Compound	Symmetry	System	measured	Theory	Remark	Result
Zn2Ga2O5	P63/mmc	-	-	SevenNet-0 (machine-learned potential)	-	volume 11.4 Å³/atom
InAl2As3	Imm2	same cell size and shape as InAl2P3	-	DFT-PBEsol	doubtful	mean electronic relative permittivity 10.05; long-wavelength refractive index (mean over directions) 3.171
MgCdTe2	R3m	-	-	DFT-HSE06	-	calculated smallest direct gap 2.184 eV
Ba2GaTaN4	P4mm	-	-	HSE06@PBE	-	calculated band gap 2.10 eV
SnPtS3Se	-	2D form, +1.5% uniaxial strain along the shortest lattice vector	-	DFT-PBE	-	transverse strain in the plane -0.296 %
YScAl2N4	Pmm2	-3% biaxial strain in the (001) plane	-	LAK	doubtful	mean electron effective mass 0.37 m_e
InAl5P6	P3m1	-	-	PBE0	-	calculated band gap 2.45 eV
TaNb2CuAl7	Cm	-	-	DFT-PBEsol	-	formation energy -0.26 eV/atom
GaAl3As4	R3m	-	-	DFT-PBEsol	-	formation energy -0.42 eV/atom
In3La3TlGa2	P-6	-	-	DFT-r2SCAN	doubtful: it includes the strain energy of another functional's geometry	formation energy -0.62 eV/atom
SnGeO2	P4/nmm	-	-	HSE06@PBE	-	calculated band gap 0.94 eV
Mg6SiSnGe	Imm2	-	-	DFT-PBE	-	volume 23.2 Å³/atom
chalcopyrite magnesium silicon nitride	-	(001) biaxial strain, ε = +1.5%	-	DFT-PBE	-	energy relative to the unstrained cell 2.429 meV/atom; mean in-plane stress, positive in tension 2.420 GPa
cubic zirconium(IV) oxide	Fm-3m	-	ZrO2 (P21/c): formation enthalpy = -1101 kJ/mol (at 298.15 K)	DFT-PBEsol	-	formation energy -3.48 eV/atom
B-ditantalum pentoxide	-	-	Ta2O5 (Pmmm): volume = 12.73 Å³/atom (diffraction)	PET-OMat-S (machine-learned potential)	-	volume 12.4 Å³/atom
calcium iridate	I4/mcm	-	-	DFT-r2SCAN	doubtful: it includes the strain energy of another functional's geometry	formation energy -1.77 eV/atom
Rb2LaLuS4	C2/m	-	-	DFT-r2SCAN	doubtful	mean electron effective mass 0.62 m_e
As3N5	Imm2	(100) biaxial strain, ε = +1.2%	-	DFT-r2SCAN	-	mean electron effective mass 0.27 m_e
SnMgS2	I4mm	-	-	r2SCAN+rVV10	doubtful: it includes the strain energy of another functional's geometry	formation energy -0.98 eV/atom
Mo3SnTe8	-	2D form, biaxial in-plane strain ε = +2.4%	-	PBE+D3(BJ)	-	density of states within about 0.2 eV of the Fermi level 0.489 states/eV per atom; energy relative to the unstrained cell 9.318 meV/atom; mean in-plane stress, positive in tension 3.053 N/m
Pd3Cd3Bi2	Pm	-	-	DFT-PBEsol	-	formation energy -0.20 eV/atom
In2AsAlN4	I-4	-	-	DFT-r2SCAN	-	density 5.688 g/cm³; mean distance to the nearest neighbour 2.002 Å; lattice constant a 4.839 Å; lattice constant c 9.665 Å; mean distance from the As site to its 4 nearest neighbours 2.151 Å
Pt3PdGe2Si2	Pm	uniaxial ε_[100] = +1.6%, ε⊥ = 0	-	PET-OMAD-S (machine-learned potential)	-	energy relative to the unstrained cell 2.738 meV/atom; uniaxial stress, positive in tension 3.473 GPa
Cr4GaS8	F-43m	-	-	DFT-PBE	-	net magnetic moment 0.84 μB/atom
CoCu	P-6m2	(10-10) biaxial strain, ε = +1.6%	-	vdW-DF	-	density of states within about 0.2 eV of the Fermi level 0.980 states/eV per atom; mean Fermi velocity 3.292 10⁵ m/s; spin polarisation near the Fermi level -66.52 %; largest spin moment on one atom 1.607 μB
PbSnTe3	R3m	-	-	PET-OMat-S (machine-learned potential)	doubtful: it includes the strain energy of another functional's geometry	formation energy -0.21 eV/atom
M'-yttrium orthotantalate	P2/c	uniaxial ε_[100] = +1.6%, ε⊥ = 0	-	DFT-PBE	-	mean electron effective mass 1.87 m_e
copper scandium oxide	P63/mmc	same cell size and shape as CuInO2	unstrained CuScO2 (phase not stated): optical gap = 3.3 eV	HSEsol	-	calculated band gap 3.77 eV
GeSi2C2Sn	P3m1	(0001) biaxial strain, ε = +2.4%	-	DFT-PBEsol	-	lattice constant a 3.572 Å; lattice constant c 8.663 Å; density 4.711 g/cm³; mean distance to the nearest neighbour 2.001 Å; shortest distance from Si to its first shell of neighbours 1.863 Å; longest distance from Si to its first shell of neighbours 2.134 Å
modderite (cobalt monoarsenide)	-	(001) biaxial strain, ε = -1.5%	-	SevenNet-l3i5 (machine-learned potential)	-	energy relative to the unstrained cell 3.424 meV/atom; mean in-plane stress, positive in tension -2.709 GPa
MgZnGe2O6	R3	+2.4% uniaxial strain along [11-20], other dimensions held	-	DFT-PBEsol	-	mean distance to the nearest neighbour 1.915 Å; shortest distance from Zn to its first shell of neighbours 1.993 Å; longest distance from Zn to its first shell of neighbours 2.012 Å
In3Al2N5	I-4m2	-	-	DFT-PBEsol	-	hole mass (harmonic mean over directions) 0.221 m_e